{"compound": "In2SeS", "space_group": "R3m", "system": "+1.5% uniaxial strain along [0001], other dimensions held", "method": "DFT (LDA)", "calculated smallest valence-to-conduction band gap at the same k-point [eV]": 0.468}
{"compound": "Mg1 S1", "space_group": "Fm-3m, #225", "system": "lattice fixed to that of MgSe", "method": "B3LYP", "calculated smallest valence-to-conduction band gap at the same k-point [eV]": 3.978}
{"compound": "Ga1 In1 O3", "space_group": "Cm, #8", "system": "-3.6% axial strain in the [010] direction", "method": "PBE+D3", "calculated smallest valence-to-conduction band gap at the same k-point [eV]": 1.274, "experimental value": "unstrained Ga1 In1 O3 (β-Ga2O3 type, C2/m): band gap 3.3 eV (approximate)"}
{"compound": "Ge2 S1 Se3 Sn2", "space_group": "Pm, #6", "system": "-3% biaxial strain parallel to (001), zero out-of-plane strain", "method": "PBEsol0", "calculated smallest valence-to-conduction band gap at the same k-point [eV]": 1.633}
{"compound": "Sr2TiSnO6", "space_group": "I4/m", "system": "+1.6% uniaxial strain along [100]", "method": "r2SCAN+rVV10", "calculated smallest valence-to-conduction band gap at the same k-point [eV]": 3.612}
{"compound": "ordered NaBr0.25Cl0.75", "space_group": "Pm-3m, #221", "system": "+3% (001) biaxial strain", "method": "HSE06@PBE", "calculated smallest valence-to-conduction band gap at the same k-point [eV]": 5.941}
{"compound": "Be3 Cd1 S1 Se3", "space_group": "R3m, #160", "method": "HSE06@PBE", "calculated smallest valence-to-conduction band gap at the same k-point [eV]": 3.458}
{"compound": "zinc blende AlN", "method": "DFT-r2SCAN", "calculated smallest valence-to-conduction band gap at the same k-point [eV]": 4.894, "experimental value": "AlN (F-43m): smallest direct gap 5.93 eV (film, spectroscopic ellipsometry)"}
{"compound": "S4 Se4 Ti1 W3", "space_group": "P-6m2, #187", "method": "GFN1-xTB (tight binding)", "remark": "doubtful: the gap is so narrow that the bands may be crossed or inverted", "calculated smallest valence-to-conduction band gap at the same k-point [eV]": 0.271}
{"compound": "β-GaN", "method": "r2SCAN+rVV10", "calculated smallest valence-to-conduction band gap at the same k-point [eV]": 2.129, "experimental value": "band gap 3.28 eV (zinc blende, direct)"}
{"compound": "In1 N6 Sc4 Y1", "space_group": "Cm, #8", "method": "DFT-r2SCAN", "calculated smallest valence-to-conduction band gap at the same k-point [eV]": 1.330}
{"compound": "CdZn2S3", "space_group": "P3m1", "method": "DFT-PBEsol", "calculated smallest valence-to-conduction band gap at the same k-point [eV]": 1.385}
{"compound": "Sc8AlGaN10", "space_group": "R-3m", "method": "WC", "calculated smallest valence-to-conduction band gap at the same k-point [eV]": 1.110}
{"compound": "WMo3S4Se4", "space_group": "Pm", "system": "-3% biaxial strain in the (001) plane, other dimensions held", "method": "PBE+D3(BJ)", "calculated smallest valence-to-conduction band gap at the same k-point [eV]": 0.943}
{"compound": "Mo3 Se5 Te1", "system": "freestanding sheet", "method": "GFN1-xTB (tight binding)", "calculated smallest valence-to-conduction band gap at the same k-point [eV]": 1.353}
{"compound": "rhombohedral BaTiO3", "system": "-1% axial strain in the [0001] direction", "method": "DFT-r2SCAN", "calculated smallest valence-to-conduction band gap at the same k-point [eV]": 3.446, "experimental value": "unstrained BaTiO3 (tetragonal, P4mm): smallest direct gap 3.05 eV (single crystal, 298 K, from k^2 extrapolation, optical absorption edge)"}